Simulation summary

| Formula | Space group | System | Functional | Volume per atom [Å3/atom] | measured |
|---|---|---|---|---|---|
| Dy2CN2O2 | P-3m1, trigonal | - | DFT (PBEsol) | 13.7 | - |
| Y2LuFeO | P4/mmm | at 15 GPa | MACE-MPA-0 (machine-learned potential) | 18.3 | - |
| Hf3B4 | Immm | - | DFT (PBEsol) | 11.4 | - |
| Zr2RhNiCu2Al2 | P-4m2, tetragonal | - | DFT (r2SCAN) | 14.9 | - |
| Mg3RuGa3Ge2 | P-62m, hexagonal | - | rVV10 | 18.3 | - |
| CsNa2RhCl6 | R-3 | at 6 GPa | DFT (PBEsol) | 22.6 | - |
| Zn2SeSF2 | P1 | - | PET-MAD-S 1.6+D3(BJ) (machine-learned potential) | 19.4 | - |
| RbNaTiO3 | Cmcm, orthorhombic | - | r2SCANh | 14.8 | - |
| MgBeGe2P4 | I-4, tetragonal | ε_biax = -1.2% in the (001) plane | hybrid DFT (HSE06) | 19.3 | - |
| MnFeAl2 | P4/mmm, tetragonal | ε_biax = +2% in the (100) plane | hybrid DFT (HSE06) | 13.9 | - |
| V2AlC MAX phase | P63/mmc, hexagonal | uniaxially strained by -3% along [11-20] | DFT (PBEsol) | 11.5 | - |
| SrPbSSe | P4/mmm, tetragonal | - | WC | 27.6 | - |
| InY2AlN4 | I-4, tetragonal | - | hybrid DFT (HSE06) | 15.2 | - |
| Na3TeO3F3 | R3, rhombohedral | - | DFT (PBEsol) | 13.6 | - |
| Co4Al3Si | Im-3m, cubic | - | PET-OMat-S (machine-learned potential) | 11.3 | - |
| Pb2Zn5S5Te2 | R3m, rhombohedral | - | hybrid DFT (HSE06) | 26.4 | - |
| HfMg5 | Cmmm | - | DFT (PBEsol) | 21.7 | - |
| WPt2Ni | I-4m2 | - | r2SCAN+SOC | 14.1 | - |
| CsNbO3 | P4mm, tetragonal | - | TPSSh | 18.2 | CsNbO3 (P21/c): volume = 18.67 Å³/atom (diffraction) |
| Rb2NaInCl6 | Fm-3m, cubic | - | PET-OMat-S+D3(BJ) (machine-learned potential) | 28.5 | - |
| Ba2SrLa3Ca6 | I4mm | - | DFT (r2SCAN) | 46.0 | - |
| Sn2Mn2S3Te | Pm | - | MACE-MPA-0 (machine-learned potential) | 27.0 | - |
| Ag3Al5 | P-6m2 | - | DFT (PBEsol) | 16.3 | - |
| Li2InAlSeS3 | P1, triclinic | ε_biax = -0.8% in the (001) plane | DFT (PBEsol) | 21.6 | - |
| MgNi2Al | P4/mmm, tetragonal | uniaxially strained by +1.5% along [110] | mBEEF | 12.7 | - |
| IrSCl | P3m1, trigonal | - | HSE06+D3 | 19.7 | - |
| V3CN2 | Ima2, orthorhombic | - | DFT (r2SCAN) | 9.4 | - |
| antiperovskite La3InO | - | uniaxially strained by +2.25% along [110] | r2SCAN+D4 | 26.4 | - |
| TaAgZnIn | P4mm, tetragonal | - | DFT (r2SCAN) | 17.4 | - |
| antiperovskite Sr3SnO | Pm-3m, cubic | uniaxially strained by -0.8% along [001] | DFT (r2SCAN) | 27.1 | - |
| wurtzite ZnSe | P63mc | -0.5% uniaxial strain along [11-20] | DFT (PBEsol) | 22.4 | unstrained ZnSe (P63mc): volume = 22.39 Å³/atom (diffraction) |
| NbTi2C2N | Amm2, orthorhombic | - | hybrid DFT (HSE06) | 10.6 | - |